Calculated properties

EAM (force field) run on L10 NiFe (P4/mmm), under uniaxial strain of -1.5% in the [001] direction finished: volume = 10.3 Å³ per atom [experimental value: unstrained NiFe (P4/mmm): volume = 11.49 Å³/atom (diffraction)]
DFT-r2SCAN run on rutile-type palladium difluoride (P4₂/mnm) finished: volume = 13.5 Å³ per atom [experimental value: volume = 13.64 Å³/atom (diffraction)]
SevenNet-l3i5 (machine-learned potential) run on Ba2TiSnO6 (P4/mmm) finished: volume = 13.9 Å³ per atom
PET-OMat-S (machine-learned potential) run on monoclinic Ge₆SeTe₅ (Cm), biaxial ε_∥ = -2%, (001) plane finished: volume = 27.0 Å³ per atom
DFT-PBE run on wurtzite zinc monoselenide (P6₃mc), initial structure: wurtzite finished: volume = 23.5 Å³ per atom [experimental value: volume = 22.39 Å³/atom (diffraction)]
DFT-PBEsol run on NiAg2Cu4 (I4mm) finished: volume = 12.7 Å³ per atom
SevenNet-0+D3(BJ) (machine-learned potential) run on orthorhombic CdZn₂HgSe₂Te₂ (Cmm2) finished: volume = 28.6 Å³ per atom
WC run on MgCdIn4O8 (F-43m) finished: volume = 13.3 Å³ per atom
DFT-PBEsol run on hexagonal FeTe (P63/mmc), +1% uniaxial strain along [0001] finished: volume = 17.4 Å³ per atom [experimental value: unstrained FeTe (P63/mmc): volume = 17.67 Å³/atom (diffraction)]
MACE-MPA-0 (machine-learned potential) run on monoclinic lutetium orthoniobate (P2/c) finished: volume = 12.1 Å³ per atom
DFT (LDA) run on tetragonal ordered Zn₀.₅Cd₀.₅Te (P4̄m2), biaxial ε_∥ = +1.2%, (001) plane finished: volume = 29.8 Å³ per atom
DFT-PBEsol run on AgPd2AuIn2 (P3m1), +0.8% biaxial strain in the (11-20) plane finished: volume = 17.2 Å³ per atom
PBE+D3(BJ) run on monoclinic Mo₄S₃Se₃Te₂ (Pm), biaxial ε_∥ = -1%, (001) plane finished: volume = 19.5 Å³ per atom
DFT-PBEsol run on monoclinic YScTa₂O₈ (yttrium scandium tantalum oxide) (P2), under uniaxial strain of +2% in the [010] direction finished: volume = 12.2 Å³ per atom
PBE+D3(BJ) run on RbNaO8Br2 (R3m) finished: volume = 21.0 Å³ per atom
DFT-PBEsol run on orthorhombic PbSi₂C₂Sn (Imm2) finished: volume = 18.3 Å³ per atom
DFT-PBEsol run on trigonal CdZnSeTe (P3m1), under uniaxial strain of +0.8% in the [112̄0] direction finished: volume = 28.1 Å³ per atom
rigid-ion Morse (force field) run on rhombohedral barium metatitanate, biaxial ε_∥ = +1.2%, (0001) plane (remark: doubtful) finished: volume = 13.1 Å³ per atom [experimental value: unstrained BaTiO3 (R3m): volume = 12.84 Å³/atom (diffraction)]
PET-OMAD-S+D3(BJ) (machine-learned potential) run on trigonal Cd₂AsCl (P3m1) finished: volume = 27.3 Å³ per atom
DFT-PBEsol run on cubic Cd₂Bi₂O₇ (cadmium bismuth oxide) (Fd3̄m) finished: volume = 13.9 Å³ per atom
MACE-MPA-0 (machine-learned potential) run on rhombohedral ordered Sc₀.₅Al₀.₅N (R3̄m) finished: volume = 10.0 Å³ per atom
DFT-PBEsol run on monoclinic ordered Ga₀.₂₅Al₀.₇₅N (C2/m), biaxial ε_∥ = -2%, (001) plane finished: volume = 9.8 Å³ per atom
DFT-r2SCAN run on LiBiI4 (Imma), +1% biaxial strain in the (001) plane finished: volume = 39.6 Å³ per atom
DFT-PBEsol run on FeCoAs2 (Pmn21), -2.4% biaxial strain in the (001) plane finished: volume = 12.5 Å³ per atom